PET-OMat-S (machine-learned potential) predicts that ordered Zn0.75Hg0.25S (No. 156) has a ΔE_f of -0.6 eV atom⁻¹.
rSCAN gives Pb2HfSnO6 (P4/mmm) (remark: doubtful: it includes the strain energy of another functional's geometry) a ΔE_f of -2.3 eV atom⁻¹.
PET-OMat-S (machine-learned potential) gives HfPtRuSi2 (No. 119) a ΔE_f of -0.8 eV atom⁻¹.
DFT-PBE gives Co2Pt6Si3Zn4 (No. 63) a ΔE_f of -0.4 eV atom⁻¹.
As measured, CdAl2O4 (Fd-3m) has a formation enthalpy of -1917 kJ/mol (298 K, Kubaschewski's thermochemical tables). SevenNet-l3i5 (machine-learned potential) predicts that cadmium aluminate (No. 63) has a ΔE_f of -2.3 eV atom⁻¹.
MACE-MPA-0 (machine-learned potential) predicts that La-123 (Ba2Cu3LaO7) has a ΔE_f of -1.9 eV atom⁻¹.
MACE-MPA-0 (machine-learned potential) predicts that Ce2O8PTa (No. 8) has a ΔE_f of -2.9 eV atom⁻¹.
PBE+U predicts that Ag2F5V (No. 15) has a ΔE_f of -2.2 eV atom⁻¹.